DFT results

Calculations on SrCu in R-3m (-0.75% biaxial strain in the (0001) plane) with DFT (PBEsol) yield a N(E) within ~0.2 eV of EF of 0.555 states/eV per atom, a mean Fermi speed of 4.747 10⁵ m/s, an energy difference ΔE with respect to the unstrained lattice of 1.156 meV per atom and a half-trace of the in-plane stress tensor (compression negative) of -0.610 GPa.

With BEEF-vdW, we obtain for Ir3Co4 in Immm, orthorhombic (at a pressure of 9 GPa) a net magnetization of 0.69 μB/atom.

Calculations on Cs2AuCuTe2 in C2/m with mBEEF yield a volume per atom of 45.1 A^3/atom.

Calculations on Pb3GeO8 in P2, monoclinic ((001) plane strained biaxially by -4.5%) with r2SCAN meta-GGA (remark: doubtful) yield an energy difference ΔE with respect to the unstrained lattice of 41.63 meV per atom.

Calculations on Si5C in Fmmm, orthorhombic with GFN1-xTB (tight binding) yield a volume per atom of 19.3 A^3/atom.

Calculations on Ba6Mn2N6O in R-3, rhombohedral with HSE06 hybrid DFT yield a volume per atom of 20.8 A^3/atom.

Calculations on CsMg2I5 in C2, monoclinic with HSE12+SOC (remark: without LO-TO splitting) yield an ω_max(Γ) of 297 cm⁻¹.

With DFT (PBEsol), we obtain for LaTiNi in Pnma, orthorhombic a θD^el of 181.3 K.

With r2SCAN meta-GGA, we obtain for MoAu4 in C2/m a N(E) within ~0.4 eV of EF of 0.533 states/eV per atom and a largest local spin magnetic moment μ_spin of 2.167 μ_B.

With WC, we obtain for La2RuAlO6 in R-3, rhombohedral a net magnetization of 0.10 μB/atom.

Calculations on Fe5PtNi6 in Immm, orthorhombic with DFT (PBEsol) yield a N(E) within ~0.4 eV of EF of 0.840 states/eV per atom, a DOS spin polarization near EF of -38.75 % and a largest local spin magnetic moment μ_spin of 2.709 μ_B.

With DFT (PBEsol), we obtain for YMnCuSb2 in I-4m2, tetragonal (remark: not the ground state) a formation enthalpy of -0.28 eV/atom.

With r2SCAN+rVV10, we obtain for Ta4IrMg3 in Pmmm (on the lattice of Ta4IrZn3) a N(E) within ~0.2 eV of EF of 0.486 states/eV per atom.

With DFT (PBEsol), we obtain for Co2Al3 in I4/mmm (at 3 GPa) a N(E) within ~0.2 eV of EF of 0.469 states/eV per atom, a DOS spin polarization near EF of -4.18 %, a largest local spin magnetic moment μ_spin of 0.521 μ_B, a MCA energy (positive for easy-axis anisotropy) of 0.010 meV per atom, a K_MCA (> 0 for an easy axis) of 0.130 MJ/m³ and an orbital magnetic moment of the most magnetic element of 0.023 μ_B.

As measured, SiPd2 (P-62m) has a volume of 13.94 Å³/atom (diffraction). With r2SCAN meta-GGA, we obtain for SiPd2 in I4/mmm, tetragonal a volume per atom of 14.1 A^3/atom.

With SevenNet-0 (machine-learned potential), we obtain for Zn5MnPt6 in Immm, orthorhombic (remark: not the ground state) a lowest zone-center optical phonon frequency (negative if imaginary) of 53.94 cm⁻¹.